With HSE06, corrected for spin-orbit coupling, we obtain for N₆H₂₄Sb₄S₃O₁₂F₁₂ [P3] (remark: it relaxed far from the starting structure) a calculated band gap Eg of 5.54 eV.
With DD-r2SCANH with spin-orbit coupling, we obtain for cubic perovskite cesium calcium chloride (after r2SCAN+rVV10 structural relaxation) a calculated band gap Eg of 8.82 eV.
With rev-vdW-DF2, we obtain for cattierite (cobalt disulfide) a calculated band gap Eg of 0.00 eV. Experiment gives CoS2 (Pa-3) a band gap of 0 eV (a metal, no gap).
Calculations on xenotime yttrium phosphate [I4₁/amd] (r²SCAN-relaxed geometry) with evGW0 yield a calculated band gap Eg of 9.61 eV. Experimentally, it has a band gap of 8.1 eV.
With HISS, we obtain for jeppeite (potassium hexatitanate) (r²SCAN-relaxed geometry) a calculated band gap Eg of 5.24 eV. When it is measured, the band gap is 3.5 eV (powder).
Calculations on haydeeite (Cu₃MgO₆H₆Cl₂) with vdW-DF3-opt2 yield a calculated band gap Eg of 0.32 eV.
With LC-ωPBE, we obtain for SmNaP₂S₆ [P2₁/c] (r²SCAN-relaxed geometry) (remark: 4f levels left out) a calculated band gap Eg of 8.86 eV.
Calculations on monoclinic gallium telluride [C2/m] (after r2SCAN+rVV10 structural relaxation) with QSGW with the vertex yield a calculated band gap Eg of 1.96 eV. Experimentally, it has a band gap of 1.8 eV (layered, 0 K).
With CAM-B3LYP, we obtain for rocksalt lithium bromide (r²SCAN-relaxed geometry) a calculated band gap Eg of 9.17 eV. In the lab, it shows a band gap of 7.6 eV.
Calculations on BiO(IO₃) (bismuth oxyiodate) [Pca2₁] with optB86b-vdW yield a calculated band gap Eg of 2.27 eV. Measurements on BiO(IO3) (Pca21) find an optical gap of 3.17 eV (powder, indirect, hydrothermal 72 h, 52 nm crystallites, diffuse reflectance Tauc plot).
With HSE06 with spin-orbit coupling, we obtain for zero-dimensional perovskite tetracesium lead hexabromide [R3̄c] (after r2SCAN+rVV10 structural relaxation) a calculated band gap Eg of 3.95 eV. In the lab, Cs4PbBr6 (R-3c) shows an optical gap of 3.6 eV (powder, 295 K, diffuse reflectance).
With revPBE+D3, we obtain for monoclinic tungsten dioxide a calculated band gap Eg of 0.00 eV.
With HSEsol, we obtain for MnPS₃ (manganese phosphorus trisulfide) [C2/m] a calculated band gap Eg of 2.96 eV. Experimentally, MnPS3 (C2/m) has an optical gap of 2.94 eV (with localised transitions between d levels at lower energies, at 5 K).
Calculations on Ga₃Nd₃Ge₂O₁₀S₃ [P6̄2c] with B3LYP (remark: 4f levels left out) yield a calculated band gap Eg of 4.75 eV.
Calculations on EuK₂SiSe₅ [P2₁/c] (after r2SCAN+rVV10 structural relaxation) with B3LYP yield a calculated band gap Eg of 2.11 eV. Experimentally, it has a band gap of 2.0 eV (monoclinic).
With r2SCAN+rVV10, we obtain for chalcopyrite AgAlS2 [I-42d] a calculated band gap Eg of 2.50 eV. Experiment gives it a band gap of 3.13 eV (chalcopyrite).
Calculations on cubic BaF2 [Fm-3m] with MS2 yield a calculated band gap Eg of 7.19 eV. Experimentally, BaF2 (Fm-3m) has a band gap of 10.6 eV.
With LDA, we obtain for KAg2PS4 [I-42m] a calculated band gap Eg of 1.15 eV. When KAg2PS4 (I-42m) is measured, the optical gap is 2.92 eV (at an unstated temperature, from a Tauc plot).
Calculations on Cs2PdSe8 [I41/acd] (on the r2SCAN+rVV10 structure) with r2SCAN0 yield a calculated band gap Eg of 2.88 eV.
Calculations on pyrite-type manganese diselenide [Pa3̄] with r²SCAN yield a calculated band gap Eg of 0.77 eV.
Calculations on LiClO4 [Pnma] with optB86b-vdW yield a calculated band gap Eg of 5.86 eV.
Calculations on La3CuGeSe7 [P63] with r2SCAN0 yield a calculated band gap Eg of 3.16 eV. Experimentally, La3CuGeSe7 (P63) has a band gap of 2.0 eV (hexagonal, approximate value).
Calculations on rocksalt potassium iodide with vdW-DF-cx yield a calculated band gap Eg of 4.03 eV. Measurements on KI (Fm-3m) find a band gap of 6.2 eV (rocksalt).
Calculations on KH (potassium hydride) [Fm3̄m] with HSE06 yield a calculated band gap Eg of 4.50 eV.
Calculations on InBa₂SbSe₅ [Cmc2₁] (after r2SCAN+rVV10 structural relaxation) with HSE06 yield a calculated band gap Eg of 1.47 eV. Measurements on InBa2SbSe5 (Cmc21) find a band gap of 1.92 eV (powder).
Calculations on CrCl3 [C2/m] with r2SCAN0 yield a calculated band gap Eg of 5.21 eV. Experimentally, CrCl3 (C2/m) has an optical gap of 3.1 eV (monoclinic layered, optical transmission).
With AM05, we obtain for BaPd(IO3)4 [P1] a calculated band gap Eg of 1.98 eV. Experiment gives it a band gap of 1.97 eV (UV-vis diffuse reflectance).
With r2SCANh, we obtain for Ba3InS4Cl [I4/mcm] a calculated band gap Eg of 3.94 eV.
Calculations on CuCsS₆ [P1̄] (after r2SCAN+rVV10 structural relaxation) with PBEsol-1/2 yield a calculated band gap Eg of 1.34 eV. When it is measured, the band gap is 2.2 eV.
Calculations on AlI3 [P21/c] with HSE06 yield a calculated band gap Eg of 4.39 eV.
Calculations on defect stannite In₂HgTe₄ with PBE0 yield a calculated band gap Eg of 1.80 eV. Measurements on it find a band gap of 0.9 eV (defect stannite, single crystal, 300 K, direct, E perpendicular to c, electroreflectance).
With HSE06+D3, we obtain for 1T-palladium ditelluride a calculated band gap Eg of 0.00 eV. In the lab, it shows a band gap of 0 eV (a metal, no gap).